With PW91, we obtain for PtRb2C2 (space group #164) (at the lattice parameters of Cs2PtC2) (remark: doubtful) a hole eff. mass (directional harmonic avg.) of 0.470 m_e.

With DFT (PBE), we obtain for Al8SrBa (space group #65) a maximum first-shell Sr–neighbour separation r_max of 3.612 angstrom.

Calculations on GaAlSc2O6 (space group #148) (at a pressure of 15 GPa) with PBE0 yield a calculated Eg of 7.09 eV.

Calculations on NdS (space group Fm-3m) with CHGNet 0.3.0 (machine-learned potential) (remark: without LO-TO splitting) yield a top zone-centre optical mode of 194 cm-1.

Calculations on a two-dimensional structure of ScSbSeTe2 with DFT (PBEsol) (remark: doubtful) yield an E_vac − E_CBM of 4.93 eV.

Calculations on CuRbTe (space group #129) with GW (G0W0 from PBE) yield a calculated min. direct gap of 0.691 eV.

With DFT (PBEsol), we obtain for SnO2 (space group #154) (remark: doubtful: it includes the strain energy of another functional's geometry) an energy relative to the rutile phase of 393.6 meV atom⁻¹.

With PET-MAD-S 1.6 (machine-learned potential), we obtain for BiSrRb (space group #44) an incompressibility of 18 GPa.

With PET-OMAD-S (machine-learned potential), we obtain for Sn2GeSi (space group #156) an atomic volume of 27.7 Å³ per atom.

Calculations on AgLaO2 (space group #194) (at a pressure of 20 GPa) with DFT (LDA) yield an atomic volume of 16.3 Å³ per atom.

With HSE03, we obtain for TiGeO4 (space group #65) (at the lattice parameters of SnGeO4) a calculated min. direct gap of 2.109 eV.

Experiment gives GeS0.25Se0.75 (alloy, Pnma) a band gap of 1.27 eV (nanostructure, diffuse reflectance). Calculations on Ge4SSe3 (space group #6) with GW (G0W0 from PBE) yield a calculated Eg of 1.29 eV.